## TaAlSi in Fdd2
r²SCAN results
volume: 15.3 Å³ per atom

## tetragonal TiO(SO₄) in P4/n
r²SCAN+U+rVV10 results
volume: 11.0 Å³ per atom
experimental value: TiO(SO4) (Pnma): volume 12.95 Å³/atom (298 K, diffraction)

## tetragonal NaAuIn₃Pb in P4/nmm, H interstitial defect
r²SCAN results
binding energy of one added H atom: -0.73 eV
volume that one added H atom takes up: 6.0 Å³
change of the cell's net moment with one H atom added: 0.00 μB

## Pd3AuBi2Sb6 in R-3, (10-11) surface, another cut
r²SCAN results
surface energy: 0.60 J/m²

## monoclinic GdTaO₄ in P2₁/c
r²SCAN results
density: 8.75 g/cm³
energy above competing phases: 17 meV/atom
cohesive energy: 7.36 eV/atom

## orthorhombic HfTaSi(101) surface in Pnma
r²SCAN results
work function: 4.06 eV

## Hf2Nb5Ga3Al20 in Cmmm
r²SCAN results
volume: 16.1 Å³ per atom

## trigonal Sc₂TaS₆ in P-31m
r²SCAN+D4 results
volume: 21.3 Å³ per atom